DFT results

Q: What does SevenNet-0+D3(BJ) (machine-learned potential) give for Ti3SeO5 (P31m) (remark: doubtful: the cell is unstable against strain in DFT)?
A: The K_0 is 34 GPa.

Task: estimate the DFT-r2SCAN result for CsCl-type iron monosilicide (at 6 GPa).
Answer: K_0 298 GPa
Experiment gives FeSi (Pm-3m) a bulk modulus of 225 GPa (powder, experimental equation of state to 67 GPa).

Q: What does SevenNet-l3i5 (machine-learned potential) give for ordered BeHg0.5Zn0.5Te2 (Cm)?
A: The K_0 is 44 GPa.

Q: What does PET-MAD-S 1.6 (machine-learned potential) give for lutetium scandium aluminum sulfide (LuScAl4S8) (C2/m)?
A: The K_0 is 76 GPa.

Task: estimate the DFT-r2SCAN result for sodium thallium cadmium sulfide (NaTlCdS2) (C2/m).
Answer: K_0 27 GPa

Task: estimate the PET-OMAD-S (machine-learned potential) result for Cu6Ga2N (Fm-3m).
Answer: K_0 135 GPa

Q: What does DFT (LDA) give for K2AlTlTe4 (I-42m)?
A: The K_0 is 24 GPa.

Task: estimate the MACE-MPA-0 (machine-learned potential) result for intermetallic V2MoZn (P4/nmm).
Answer: K_0 174 GPa